Q: What does PBEsol give for AlInN2 (Pmc2_1) (under biaxial strain of -2.4% in the (010) plane)?
A: The volume is 12.4 Å³ per atom.

Q: What does mBEEF give for GaAl2As3 (I-4m2)?
A: The volume is 22.9 Å³ per atom.

Q: What does BEEF-vdW give for W3NbS8 (R-3m)?
A: The volume is 19.9 Å³ per atom.

Q: What does HSE06 give for WTa3 (Immm)?
A: The volume is 17.5 Å³ per atom.

Q: What does HSE06 give for In2Si2O7 (C2/m) (-2% uniaxial strain along [001])?
A: The volume is 11.9 Å³ per atom.
When unstrained In2Si2O7 (C2/m) is measured, the volume is 11.89 Å³/atom (300 K, diffraction).

Task: estimate the PBEsol result for In (I4/mmm) (+3% biaxial strain in the (100) plane).
Answer: volume 26.5 Å³ per atom
Experiment gives unstrained In (I4/mmm) a volume of 26.02 Å³/atom (diffraction).

Q: What does r2SCAN give for PbRb2GeBr6 (R-3) (3 GPa)?
A: The volume is 32.4 Å³ per atom.

Task: estimate the MACE-MPA-0 (machine-learned potential) result for SnAg2Ba2As (P-6m2).
Answer: volume 30.9 Å³ per atom

Q: What does PBEsol give for PtKO6I (P312) (under biaxial strain of -0.75% in the (11-20) plane)?
A: The volume is 15.4 Å³ per atom.

Q: What does LDA give for InBr2Cl (P1)?
A: The volume is 28.0 Å³ per atom.

Task: estimate the PBEsol result for Zn2BeMnO4 (I-42m) (uniaxial strain ε = -0.8% along [110]).
Answer: volume 10.5 Å³ per atom

Q: What does HISS give for Y6Zn2AlIn3 (I4mm)?
A: The volume is 24.7 Å³ per atom.

Task: estimate the PET-OMat-S (machine-learned potential) result for Ca2ReNi2 (C2/m).
Answer: volume 19.3 Å³ per atom

Q: What does BEEF-vdW give for Rh2BaGe2 (I4/mmm)?
A: The volume is 21.8 Å³ per atom.

Q: What does LDA give for ZnO (F-43m) (uniaxial strain ε = -1.6% along [110])?
A: The volume is 11.5 Å³ per atom.
Experiment gives unstrained ZnO (P63mc) a volume of 11.90 Å³/atom (293 K, diffraction).

Task: estimate the PBEsol result for LuNiCuZn (R3m).
Answer: volume 15.6 Å³ per atom

Task: estimate the LDA result for SnGe4Se4Te (R3m) (under biaxial strain of +1.5% in the (0001) plane).
Answer: volume 23.5 Å³ per atom

Q: What does r2SCAN give for Ba4S3O (C2/m)?
A: The volume is 29.4 Å³ per atom.

Q: What does PET-MAD-S 1.6+D3(BJ) (machine-learned potential) give for GaNaCs2H6 (Fm-3m)?
A: The volume is 15.6 Å³ per atom.

Q: What does r2SCAN+D3(BJ) give for TiRaO3 (Pm-3m)?
A: The volume is 13.2 Å³ per atom.

Q: What does HSE06 give for AgPS (Pnma) (1.5 GPa)?
A: The volume is 20.5 Å³ per atom.

Q: What does TM give for GaPtCoTi (I-4m2) (4 GPa)?
A: The volume is 13.2 Å³ per atom.

Task: estimate the PBEsol result for RuW4Ta (P-3m1).
Answer: volume 15.6 Å³ per atom

Task: estimate the PBEsol result for NiRu2Mo (P4/mmm).
Answer: volume 13.0 Å³ per atom